| Formula | Space group | Case | Method | Remark | Result | measured |
|---|---|---|---|---|---|---|
| trigonal RuLaSbO$_6$ | P312 | (11$\bar{2}$0) face, 5.3 Å film | N12 | doubtful: it includes the strain energy of another functional's geometry | surface energy 0.9 J/m2 | - |
| triclinic In$_4$P$_3$Sb | P1 | Te$_{Sb}$, 1 in 4 | HSE06 | - | calculated largest spacing between adjacent energy levels near the Fermi level 0.533 eV; calculated HOMO-LUMO gap 0.000 eV | - |
| SiC (silicon carbide) | - | P$_{Si}$ in a sheet, 2.78% P | HSE06 | - | E$_{vac}$ − E$_{CBM}$ 2.4 eV | - |
| monoclinic Ni$_6$PtPd$_3$ | Pm | - | MACE-MPA-0 (machine-learned potential) | - | ΔE$_f$ 0.0 eV atom⁻¹ | - |
| hexagonal SnCuZr | P$\bar{6}$m2 | - | PBEsol | - | ΔE$_f$ -0.4 eV atom⁻¹ | - |
| trigonal BiLa$_3$Se$_2$ | P$\bar{3}$m1 | (10$\bar{1}$0) face, 15.2 Å film | SevenNet-l3i5 (machine-learned potential) | - | surface energy 0.8 J/m2 | - |
| orthorhombic InNiCoSb | Pmma | - | r2SCAN | - | v$_L$ (polycrystal) 4.599 km s⁻¹; transverse acoustic velocity v$_T$ in polycrystalline form 2.429 km s⁻¹; θ$_D$^el 313.1 K | - |
| InAl4Sb5 | I-4m2 | (100) surface, 6.6 Å film | PBEsol | - | surface energy 0.6 J/m2 | - |
| hexagonal AgAu$_2$Y$_3$Cd$_3$ | P$\bar{6}$2m | - | rMS-RPBEl | - | ΔE$_f$ -0.7 eV atom⁻¹ | - |
| rhombohedral Sn$_3$Te$_4$ | R$\bar{3}$m | As$_{Sn}$ (site 2 of 2), 1 in 12 | optB86b-vdW | - | electronic DOS in a window of about ±0.4 eV centered on the Fermi energy 0.497 states/eV per atom | - |
| BaAu3Bi3 | P63/m | - | r²SCAN+D3(BJ)-ATM | - | electronic DOS in a window of about ±0.4 eV centered on the Fermi energy 0.361 states/eV per atom | - |
| Ca6SnSiNF | F-43m | - | HSEsol+SOC | - | calculated band gap E$_g$ 0.6 eV | - |
| monoclinic In$_4$Se$_3$S | Pm | neutral V$_{S}$, 32-atom cell, from the pure elements | LDA | - | formation enthalpy 2.6 eV | - |
| tetragonal Al$_2$CuSc$_3$ | P4/mmm | (101) face, 15.3 Å film | vdW-DF3-opt2 | - | vacuum work function 3.9 eV | - |
| K3In2Br5 | I4/mmm | - | PET-OMat-S (machine-learned potential) | - | ΔE$_f$ -1.4 eV atom⁻¹ | - |
| monoclinic ZnAs$_2$ (zinc diarsenide) | P2$_1$/c | Ni$_{Zn}$ (site 1 of 2), 1 in 8 | HISS | doubtful: the moment doesn't fit the electron count, so bands are partly filled on this k-mesh | calculated largest spacing between adjacent energy levels near the Fermi level 0.535 eV; calculated HOMO-LUMO gap 0.000 eV; net μ$_{spin}$ per cell 0.753 μB; highest spin moment of any atom 0.800 μB | undoped ZnAs2 (monoclinic, P21/c): band gap = 1.05 eV (exciton optical spectroscopy) |